Computed values

| compound | space group | case | method | result | expt. |
|---|---|---|---|---|---|
| Sr₃Fe₂O₅Cl₂ | I4/mmm | - | r2SCAN+U | largest on-site spin moment (sphere-integrated) 3.76 μB | ordered moment 4.4 μB (for Fe, neutron powder diffraction at low temperature) |
| Zr₂Mn₂Sn intermetallic | Cmmm | Mössbauer signal from 119Sn nuclei | r²SCAN | Sn isomer shift δ (vs. CaSnO₃ or SnO₂) 1.67 mm/s; Mössbauer quadrupole splitting of tin -1.27 mm/s; electric field gradient Vzz at Sn 15.3 ×10²¹ V/m²; asymmetry parameter of the electric field gradient at Sn 0.13 | - |
| NbPt₂Cu intermetallic | Pmmn | - | r²SCAN | niobium 4d density of states at the Fermi energy per eV per niobium atom 0.84; platinum 5d density of states at the Fermi energy per eV per platinum atom 0.23; copper 3d density of states at the Fermi energy per eV per copper atom 0.11 | - |
| PbO (lead monoxide) | P6₃mc | - | r2SCAN+rVV10 | mean atoms-in-molecules (AIM) basin volume for Pb 27.0 Å3; mean atoms-in-molecules (AIM) basin volume for O 14.8 Å3 | - |
| C₂₈H₂₀Fe₂N₄O₂₀Sr | P1̄ | - | r2SCAN+rVV10 | electric field gradient Vzz at Sr -3.58 ×10²¹ V/m²; asymmetry parameter of the electric field gradient at Sr 0.86; size of the Sr NMR quadrupolar coupling CQ 26.4 MHz; highest-frequency Sr NQR line 4.12 MHz; electric field gradient Vzz at Fe -2.29 ×10²¹ V/m²; asymmetry parameter of the electric field gradient at Fe 0.77 | - |
| InAm₂SbO₇ | Imma | - | HSE06 | calculated bandgap energy 2.18 eV | - |
| Li3Ca2TaSe6 | C2/m | - | r²SCAN | hole mass 4° off the ab-plane normal 0.30 m_e; hole mass along the b-axis 2.0 m_e; hole effective mass at 4 degrees from the crystallographic a direction 2.2 m_e | - |
| UO2(HSO4)2 | P21/c | - | r2SCAN shifted to the HSE06 gap + SOC | direct optical absorption onset E_onset at 1 μm⁻¹ 4.43 eV; calculated optical absorption onset relative to Eg 0.03 eV; direct optical absorption onset E_onset at 10 μm⁻¹ 5.01 eV; coefficient of direct absorption for 589 nm light 0.00 per μm; ideal solar cell efficiency for a 0.5 μm thick absorber with direct absorption only 0.0 % | - |